Within PET-OMat-S (machine-learned potential), orthorhombic Y4InN5 (space group #71) is found to have a mean atomic volume of 14.4 Å³ per atom.
Within PET-OMAD-S+D3(BJ) (machine-learned potential), trigonal Cd2STe (space group #156) is found to have a mean atomic volume of 28.2 Å³ per atom.
trigonal Mo2SSe3 (space group #164) was studied in rVV10, where its mean atomic volume equals 20.6 Å³ per atom.
Within DFT-PBEsol, orthorhombic Ru3Pd2Ge2Si3 (space group #65) (at 4.5 GPa) is found to have a mean atomic volume of 13.1 Å³ per atom.
Within DFT-PBE, monoclinic Cd8S4Se3Te (space group #6) (uniaxial strain ∥ [001]: +1%) is found to have a mean atomic volume of 28.7 Å³ per atom.
MnCoPd2 (space group Pmmm) (+1% uniaxial strain along [001]) was studied in AM05, where its mean atomic volume equals 13.4 Å³ per atom.
tetragonal Fe4Co3Mn (space group #123) was studied in MACE-MPA-0 (machine-learned potential), where its mean atomic volume equals 11.6 Å³ per atom.
As measured, SiC (R3m) has a volume of 10.34 Å³/atom (27-layer polytype, diffraction). 27R-silicon carbide was studied in DFT-PBEsol, where its mean atomic volume equals 10.3 Å³ per atom.
As measured, unstrained MnSiN2 (Pna21) has a volume of 10.89 Å³/atom (diffraction). Within DFT-PBEsol, orthorhombic manganese silicon nitride (space group #33) ((010)-plane biaxial strain: +0.5%) is found to have a mean atomic volume of 10.5 Å³ per atom.
Within PET-OMat-S (machine-learned potential), hexagonal Co3Ge2 (space group #187) is found to have a mean atomic volume of 13.0 Å³ per atom.
tetragonal CaHfAu2Sn4 (space group #123) was studied in rev-vdW-DF2, where its mean atomic volume equals 23.4 Å³ per atom.
In the lab, SiO2 (P42/mnm) shows a volume of 7.77 Å³/atom (300 K, diffraction). stishovite (silica) (space group #136) was studied in DFT-PBE, where its mean atomic volume equals 8.1 Å³ per atom.